Computed values

We ran LDA on Ca$_3$Mg (space group Fm$\bar{3}$m) and found that its density of states within about 0.2 eV of the Fermi level is 1.119 states/eV per atom and its mean Fermi velocity is 2.737 10⁵ m/s.

We ran PBEsol on Pb$_5$C$_3$Ge$_2$ (space group P3m1) (under 1.5 GPa) and found that its volume is 22.1 Å³ per atom.

We ran PET-OMAD-S (machine-learned potential) on ordered Al$_{0.5}$In$_{0.5}$ (space group Fd$\bar{3}$m) and found that its volume is 21.3 Å³ per atom.

When NbMoS3Se (space group P3m1) (+3.6% biaxial strain in the (0001) plane) is calculated with PBE+D3(BJ), the volume is 19.7 Å³ per atom.

We ran rigid-ion Morse (force field) on CaZnFe$_4$O$_8$ (space group R3m) and found that its elastic constant C44 is 51.42 GPa, its Poisson's ratio (Hill average) is 0.344, its longitudinal speed of sound in a polycrystal is 7.304 km/s, its transverse speed of sound in a polycrystal is 3.561 km/s and its elastic Debye temperature is 537.2 K.

When CrBr$_2$ (space group P4$_2$/mnm) (under 3 GPa) is calculated with LDA, the magnetic moment is 1.33 μB per atom.

When a 2D form of VBr$_3$ is calculated with LAK, the magnetic moment is 0.50 μB per atom.

We ran PBEsol on Hf$_2$TiVN$_4$ (space group P4mm) (under 2 GPa) and found that its volume is 10.2 Å³ per atom.

We ran r²SCAN+rVV10 on ordered VS$_{0.5}$Se$_{1.5}$ (space group P3m1) (biaxially strained by +2% in the (0001) plane, cell otherwise fixed) and found that its magnetic moment is 0.33 μB per atom.

When Pb$_2$ZrNbO$_6$ (space group Pmm2) is calculated with r2SCAN, the volume is 14.1 Å³ per atom.

When Cu$_3$Sn (space group Pmmn) ((001)-plane biaxial strain: -0.8%) is calculated with PBE, the volume is 14.6 Å³ per atom. In experiments on unstrained Cu3Sn (Pmmn), the volume is 14.05 Å³/atom (diffraction).

When NaLaHf$_2$O$_6$ (space group Amm2) is calculated with MACE-MPA-0 (machine-learned potential), the volume is 13.9 Å³ per atom.

We ran r2SCAN on In3Ga2Sb5 (space group Cm) (+2.4% uniaxial strain along [100]) and found that its longest distance from Ga to its first shell of neighbours is 2.720 Å.

When BaSrP4O12 (space group P2/m) is calculated with PBE0@PBE, the theoretical smallest direct gap is 7.907 eV.

When PdNiSi2 (space group Pmn21) is calculated with LDA, the density of states within about 0.2 eV of the Fermi level is 0.267 states/eV per atom.

We ran PBEsol on FeB-type TiSi (space group Pnma) (remark: doubtful: it includes the strain energy of another functional's geometry) and found that its formation energy is -0.84 eV per atom. Experiment gives it a formation enthalpy of -0.85 eV/atom (298 K).